Calculated properties

Calculations on AlGaTe₃ (space group Imm2, orthorhombic) (1/1 superlattice) with HSE06 yield a cell volume per atom of 36 Å^3/atom.
With LDA, we obtain for KInS₂ (space group C2, monoclinic) a calculated band gap of 2.1 eV.
With optPBE-vdW, we obtain for Nb₂Cd₃Ir₃ (space group R3̄m, rhombohedral) (2/2 superlattice) a formation energy from the elements of -0.1 eV per atom.
With PET-MAD-S 1.6 (machine-learned potential), we obtain for Li₂LaYCu₄P₄ (space group P3̄m1, trigonal) (1/1 superlattice) a B0 of 90 GPa.
Calculations on MnCoFe2Al8 (space group P4/mmm) (2 + 2 superlattice) with HSE06 (remark: doubtful) yield a cell volume per atom of 13 Å^3/atom.
Calculations on Mg₃ZnSe₂S₂ (space group Cmm2, orthorhombic) (1/1 superlattice) with HSE06 yield a formation energy from the elements of -1.3 eV per atom.
Calculations on TaNbCo (space group P4/nbm, tetragonal) (2/2 superlattice) with HSE06 yield a calculated band gap of 0.0 eV.
Calculations on RhBiS (space group P213) with vdW-DF2 (remark: doubtful: it includes the strain energy of another functional's geometry) yield a formation energy from the elements of -0.2 eV per atom.
Calculations on AlB2-type VB₂ (space group P6/mmm, hexagonal) with PET-MAD-S 1.6 (machine-learned potential) yield a cell volume per atom of 8 Å^3/atom. Experiment gives VB2 (P6/mmm) a volume of 7.93 Å³/atom (295 K, diffraction).
Calculations on In₂Se₂TeS (space group C2/m, monoclinic) (2/2 superlattice) with r²SCAN yield a calculated density of 5.596 g/cm³, a mean NN distance of 2.604 Å, a cell length a of 14.43 Å, a length of lattice vector b of 3.991 Å, a c-axis length of 11.45 Å and a lattice parameter β (conventional cell) of 99.81 °.
With MS-B86bl, we obtain for V₆GaNi (space group Pm3̄, cubic) (1/1 superlattice) a DOS within ~0.4 eV of EF of 1.184 states/eV per atom, a spin polarisation of the electronic states near the Fermi level of 12.18 % and a largest on-site spin moment of 0.335 μ_B.
With r²SCAN, we obtain for AgAu (space group Pmma, orthorhombic) (1/1 superlattice) a B0 of 126 GPa.
With r²SCAN, we obtain for AlGaSe₃ (space group Pmm2, orthorhombic) (1/1 superlattice) a cell volume per atom of 25 Å^3/atom.
With r²SCAN+D3(BJ), we obtain for HfVTe₄ (space group P3̄m1, trigonal) (2/2 superlattice) a cell volume per atom of 28 Å^3/atom.
With MACE-MPA-0 (machine-learned potential), we obtain for Co₃Ni₃Cu₂ (space group Pmn2₁, orthorhombic) (2/2 superlattice) a GH of 79.16 GPa, an E_VRH of 206.7 GPa, an isotropic Poisson ratio (VRH) of 0.306, a polycrystalline longitudinal sound velocity of 5.628 km s⁻¹, a speed of sound (shear waves, polycrystal) of 2.976 km s⁻¹ and a θD^el of 443.4 K.
Calculations on Nb4Co6SiGe (space group P-3m1) (1 + 1 superlattice) with OFR2 yield a DOS within ~0.4 eV of EF of 1.144 states/eV per atom.